Calculated properties

Q: What does HSE06 + SOC give for Ba3Te2Se (P-3m1, trigonal)?
A: The undoped conductivity over relaxation time (900 K) is 2e-05 ×10¹⁸ per Ω m s.

Q: What does r2SCAN+rVV10 shifted to the HSE06 gap give for NbNaTe2 (P63/mmc, hexagonal)?
A: The onset of direct absorption at 10 per μm is 1.51 eV.

Task: estimate the r2SCAN+U+rVV10 shifted to the HSE06 gap result for TlFe2Cl8 (C2/m).
Answer: direct absorption at 589 nm 12 per μm

Task: estimate the r2SCAN result for BiAlO3 (Pmc21).
Answer: rms displacement at 298 K (O, a) 0.079 Å, rms displacement at 298 K (O, b) 0.080 Å and rms displacement at 298 K (O, c) 0.077 Å

Task: estimate the r2SCAN result for CoCrTi (Imma, orthorhombic).
Answer: best other order less best altermagnet 20 meV per magnetic atom

Q: What does r2SCAN give for Sr3Pd2Au2Si4 (Immm)?
A: The field gradient Vzz (Au) is 40.9 ×10²¹ V/m² and the field gradient's asymmetry (Au) is 0.23.

Q: What does r2SCAN+rVV10 give for GaPSe2S2 (P1, triclinic)?
A: The rms displacement at 298 K (Se, a) is 0.108 Å, the rms displacement at 298 K (Se, b) is 0.107 Å, the rms displacement at 298 K (Se, c) is 0.128 Å, the rms displacement at 298 K (S, a) is 0.110 Å, the rms displacement at 298 K (S, b) is 0.111 Å and the rms displacement at 298 K (S, c) is 0.100 Å.

Task: estimate the r2SCAN with HSE06 band edges result for an oxygen antisite on the fluorine site in NaYPO4F (C2/m, monoclinic) (remark: further charges may be stable).
Answer: transition level above valence band (+1/0) 1.43 eV, transition level below conduction band (+1/0) 6.09 eV, transition level above valence band (0/-1) 2.30 eV and transition level below conduction band (0/-1) 5.22 eV

Task: estimate the r2SCAN result for recoil-free γ-ray resonance absorption by gold-197 in AuGeAs2 (I-42d, tetragonal).
Answer: quadrupole splitting (Au) 0.94 mm/s, field gradient Vzz (Au) 8.85 ×10²¹ V/m² and field gradient's asymmetry (Au) 0.00

Task: estimate the r2SCAN+rVV10 result for ErTl3I6 (C2, monoclinic) (remark: 4f levels left out).
Answer: calculated band gap with spin-orbit coupling 2.46 eV and calculated least direct gap with spin-orbit coupling 2.67 eV

Task: estimate the r2SCAN+rVV10 result for Ca3PI3 (I4132) (at 300 K).
Answer: frequency below which heat is carried (50%) 26 cm-1 and frequency below which heat is carried (90%) 57 cm-1

Q: What does r2SCAN+rVV10 with HSE06 band edges give for monolayer Bi2Te3 on TiC(100) (remark: this method failed a lab check: a barrier's change between two contacts, against spectra)?
A: The electron barrier is -0.585 eV and the hole barrier is 1.022 eV.

Q: What does r2SCAN give for IrAg2CaF8 (P2/m, monoclinic)?
A: The field gradient Vzz (Ir) is -7.50 ×10²¹ V/m², the field gradient's asymmetry (Ir) is 0.97, the quadrupole coupling size (Ir) is 148 MHz and the highest NQR line (Ir) is 84.8 MHz.

Q: What does r2SCAN+U give for In2EuP2 (P63/mmc, hexagonal)?
A: The Curie Weiss temperature is 27 K.
Experiment gives it a Curie-Weiss temperature of 24 K (along c, by magnetic susceptibility, on a single crystal).

Task: estimate the r2SCAN result for recoil-free γ-ray resonance absorption by iridium-193 in Ir2Rh5Fe2 (P-1, triclinic).
Answer: quadrupole splitting (Ir) 0.32 mm/s, field gradient Vzz (Ir) 1.96 ×10²¹ V/m² and field gradient's asymmetry (Ir) 0.65

Q: What does r2SCAN + SOC give for AlMnZr2 (P4/mmm, tetragonal)?
A: The orbital moments (spins along c, Zr) is -0.014 μB, the orbital moments (spins along c, Mn) is -0.003 μB, the orbital moments (spins along a, Zr) is -0.009 μB and the orbital moments (spins along a, Mn) is 0.002 μB.

Task: estimate the r2SCAN result for Ca8Ir2Pt (Cm).
Answer: field gradient Vzz (Ir) -11.3 ×10²¹ V/m², field gradient's asymmetry (Ir) 0.18, quadrupole coupling size (Ir) 224 MHz, highest NQR line (Ir) 112 MHz, field gradient Vzz (Pt) -8.58 ×10²¹ V/m² and field gradient's asymmetry (Pt) 0.92

Q: What does r2SCAN with HSE06 band edges give for a niobium substitutional on titanium in Ti4Ag2O9 (C2/m, monoclinic) (site 4i at 0.39 0 0.14, in equilibrium with the phases into which the crystal would decompose) (remark: further charges may be stable)?
A: The formation energy with Fermi level in mid gap is 0.69 eV.

Q: What does HSE06 + SOC give for valence-band holes in Al5Sb3Te3 (Pmm2, orthorhombic)?
A: The Seebeck coefficient at 300 K (doping 1e+21 per cm³) is 13 μV/K.

Q: What does r2SCAN with HSE06 band edges give for Ge on Hf's site in HfGeO4 (I41/a) (in the growth that favours it most) (remark: further charges may be stable)?
A: The formation energy with Fermi level at valence band top (charge +4) is -0.95 eV, the formation energy with Fermi level at valence band top (charge +3) is -0.10 eV, the formation energy with Fermi level at valence band top (charge +2) is 0.82 eV, the formation energy with Fermi level at valence band top (charge +1) is 1.64 eV, the formation energy with Fermi level at valence band top (charge 0) is 2.52 eV and the formation energy with Fermi level at valence band top (charge -1) is 6.48 eV.

Task: estimate the r2SCAN result for Nb2GdO6 (P-1, triclinic).
Answer: energy above hull 87 meV/atom, cohesive energy 6.89 eV/atom and density 5.88 g/cm³

Q: What does r2SCAN + SOC give for BaAgNbS4 (P21/m)?
A: The undoped Seebeck coefficient with scattering by density of states (900 K) is 660 μV/K.

Task: estimate the r2SCAN + SOC result for α-V2O5.
Answer: undoped Seebeck coefficient (a, 900 K) -631 μV/K and undoped Seebeck coefficient (c, 900 K) 1078 μV/K

Task: estimate the r2SCAN+rVV10 result for AuSb2As2 (C2/m, monoclinic).
Answer: field gradient Vzz (Au) 22.4 ×10²¹ V/m², field gradient's asymmetry (Au) 0.55, quadrupole coupling size (Au) 297 MHz and highest NQR line (Au) 156 MHz